Within SevenNet-l3i5+D3(BJ) (machine-learned potential), Na2Se (sodium selenide) in I4/mmm is found to have a volume of 25.2 Å³ per atom. Experimentally, Na2Se (Fm-3m) has a volume of 26.31 Å³/atom (diffraction).
Within r2SCAN+D3(BJ), SnPt2S2Se4 in C2 is found to have a volume of 22.9 Å³ per atom.